DFT (PBEsol) predicts that WO3 in P-421m (-1.5% biaxial strain in the (001) plane) (remark: doubtful: the cell's symmetry or starting geometry may have kept it from a lower structure) has an average volume per atom of 13.8 Å³ per atom. When unstrained WO3 (P21/c) is measured, the volume is 13.22 Å³/atom (diffraction).
r2SCAN+rVV10 predicts that monoclinic ZrNaAsO$_5$ in C2/c, No. 15 has an average volume per atom of 13.3 Å³ per atom.
PET-OMat-S (machine-learned potential) predicts that tetragonal Fe$_2$C in I4/mcm, No. 140 has an average volume per atom of 8.7 Å³ per atom.
DFT (PBEsol) predicts that monoclinic La$_6$Sb$_2$BiAs$_3$ in C2, No. 5 has an electronic density of states near the Fermi level (within about 0.4 eV) of 0.220 states/eV per atom, a max. Γ phonon freq. (computed cell) of 156.6 cm-1 and a La$_3$SbAs$_2$–La$_3$SbBi$_2$ mixing energy (Immm endmembers as reference) of 9.468 meV atom⁻¹.
rVV10 predicts that orthorhombic CuSiO$_3$ in Pmma, No. 51 (ε_[010] = -1.5%, uniaxial) (remark: not the ground state; without LO-TO splitting) has a top zone-centre optical mode of 1021 cm-1.
hybrid DFT (HSE06) gives tetragonal SnZnLi$_2$Te$_4$ in I$\bar{4}$2m, No. 121 a computed lowest direct band-gap energy E$_{dir}$ of 1.360 eV and a m$_h$* (harmonic average over directions) of 0.356 m0.
vdW-DF3-opt1 predicts that tetragonal Ga$_2$AgW in P4/mmm, No. 123 has an average volume per atom of 15.5 Å³ per atom.
DFT (r2SCAN) gives monoclinic InMgAgSe$_3$ in Cm, No. 8 a lowest optical phonon frequency at Γ (imaginary shown as negative) of 31.72 cm-1, an average κ$_L$ at 300 K of 1.665 W/(m K) and a mean phonon thermal conductivity κ$_{ph}$ at 300 K, excluding phonon-isotope scattering of 1.679 W/(m K).
DFT (r2SCAN) gives tetragonal Al$_4$W$_2$La in I4/mmm, No. 139 an average volume per atom of 18.0 Å³ per atom.
DFT (PBEsol) gives monoclinic GaAlSb$_2$O$_8$ in P2, No. 3 a lowest optical phonon frequency at Γ (imaginary shown as negative) of 167.2 cm-1, a mean electronic dielectric constant ε$_∞$ of 4.456 and a polarization-averaged long-wavelength refractive index of 2.111.
HISS predicts that tetragonal PdPtFe$_2$ in P4/mmm, No. 123 (+1.6% equibiaxial strain in (001)) (remark: doubtful: it relaxed to a cell whose proportions differ from the given one's by over 8%; without LO-TO splitting) has a top zone-centre optical mode of 218 cm-1.
HSEsol predicts that ScPt2Zn3 in P6/mmm has a lowest optical phonon frequency at Γ (imaginary shown as negative) of 46.01 cm-1.
hybrid DFT (HSE06) predicts that trigonal Cu$_2$SrBaAs$_2$ in P$\bar{3}$m1, No. 164 has a bulk modulus K of 57 GPa.
PBEsol+DMFT gives rhombohedral Bi$_6$Ag$_3$PtNi$_2$ in R$\bar{3}$, No. 148 (-0.5% equibiaxial strain in (0001)) a maximum long-time d-shell magnetic moment in the paramagnetic phase of 0.043 μB, a largest instantaneous d-shell magnetic moment of 0.955 μB and an effective mass enhancement of 1.097.
SevenNet-0 (machine-learned potential) gives Sc2InAlN4 in Cmmm (-3% biaxial strain in the (100) plane) an E$_{strained}$ − E$_{unstrained}$ of 28.32 meV atom⁻¹ and an avg. in-plane stress (+ = tension) of -14.32 GPa.
DFT (PBEsol) gives SrHgC2O6 in R-3 a bulk modulus K of 77 GPa.
HISS+SOC gives trigonal B$_3$PSb$_2$ in P3m1, No. 156 a computed lowest direct band-gap energy E$_{dir}$ of 1.156 eV.
PET-OMAD-S (machine-learned potential) predicts that tetragonal Al$_2$GaN$_3$ in I4/mmm, No. 139 (+0.8% equibiaxial strain in (001)) has an average volume per atom of 8.8 Å³ per atom.
hybrid DFT (HSE06) predicts that tetragonal HgAg$_2$GeTe$_4$ in I$\bar{4}$2m, No. 121 has an average volume per atom of 32.3 Å³ per atom.
r2SCAN+D4 predicts that tetragonal CuNaC$_2$ in P4/mmm, No. 123 (ε_[100] = +0.5%, uniaxial) has an average volume per atom of 16.8 Å³ per atom.
DFT (r2SCAN) predicts that Rh3Zn2In in P4/mmm has an electronic density of states near the Fermi level (within about 0.2 eV) of 0.374 states/eV per atom, an intraband plasma frequency ω$_p$ (isotropic average) of 5.856 eV, a bare in-plane plasma frequency ω$_p$,ab of 6.095 eV, a Drude plasma frequency for light polarized along c of 5.347 eV, a direction-averaged ρλ of 10.82 10⁻¹⁶ Ω m² and an in-plane ρλ product of 9.845 10⁻¹⁶ Ω m².
PET-OMAD-S (machine-learned potential) gives rhombohedral Mg$_4$BeS$_4$Te in R3m, No. 160 a Hill shear modulus of 14.38 GPa, a modulus of elasticity (Hill average) of 39.57 GPa, a stiffness matrix element C11 of 70.66 GPa, a stiffness matrix element C12 of 44.05 GPa, a stiffness matrix element C13 of 37.13 GPa and a stiffness matrix element C33 of 104.7 GPa.
PBEsol+D3 gives orthorhombic CdP$_2$ (ε_[010] = -1%, uniaxial) a computed lowest direct band-gap energy E$_{dir}$ of 1.821 eV. In the lab, unstrained CdP2 (P43212) shows a band gap of 2.02 eV (single crystal, 293 K).
r2SCAN+SOC predicts that NbZn in P4/mmm has an in-plane ρλ product of 8.100 10⁻¹⁶ Ω m² and an out-of-plane (c-axis) ρλ product of 24.06 10⁻¹⁶ Ω m².